DFT results

Q: What does rev-vdW-DF2 give for monoclinic BiAsSb₂S₃Te₃ (Pm, monoclinic) (remark: doubtful: the gap is so narrow that the bands may be crossed or inverted)?
A: The calculated direct gap Eg,dir is 0.132 eV.

Q: What does DFT-HSE06 give for orthorhombic MgTa₂S₄ (Imm2, orthorhombic)?
A: The calculated direct gap Eg,dir is 0.903 eV.

Q: What does TASK give for tetragonal GaAl₄N₂P₃ (I-4m2, tetragonal)?
A: The calculated direct gap Eg,dir is 0.650 eV.

Task: estimate the DFT-r2SCAN result for a sheet of ZnCl2 (-0.75% biaxial strain in its plane).
Answer: calculated direct gap Eg,dir 5.439 eV

As measured, unstrained CuGaO2 (Pna21) has a band gap of 1.47 eV (powder, diffuse reflectance absorption edge).
Task: estimate the r2SCAN0 result for 2H-CuGaO₂ (-1% axial strain in the [0001] direction).
Answer: calculated direct gap Eg,dir 4.851 eV

Task: estimate the DFT-PBEsol result for monoclinic Rb₂AgTlF₆ (C2/m, monoclinic) (-1% axial strain in the [100] direction).
Answer: calculated direct gap Eg,dir 0.425 eV

Q: What does DFT-r2SCAN give for rhombohedral Pb₅SnZnSe₇ (R3m, rhombohedral) (+2% axial strain along [0001] at fixed cross-section)?
A: The calculated direct gap Eg,dir is 0.880 eV.

Task: estimate the DFT-r2SCAN result for tetragonal Cs₃TcO₄ (I-42m, tetragonal).
Answer: calculated direct gap Eg,dir 1.561 eV

Task: estimate the DFT-HSE06 result for rhombohedral SnPb₃O₆ (R3, rhombohedral).
Answer: calculated direct gap Eg,dir 3.203 eV and hole effective mass mh* harmonically averaged over directions 1.121 m0

Task: estimate the DFT-PBEsol result for MgHg2Be2Te5 (R3m) (at 4 GPa).
Answer: calculated direct gap Eg,dir 0.715 eV

In the lab, SnS2 (P-3m1) at ambient pressure shows a smallest direct gap of 2.88 eV (optical measurement).
Task: estimate the HSE06+D3(BJ) result for rhombohedral SnS₂ (R-3m, rhombohedral) (pressure: 1 GPa).
Answer: calculated direct gap Eg,dir 2.501 eV

Q: What does HSE12s give for monoclinic C₂H₆Zn (P2₁/c, monoclinic) (pressure: 4 GPa)?
A: The calculated direct gap Eg,dir is 5.689 eV.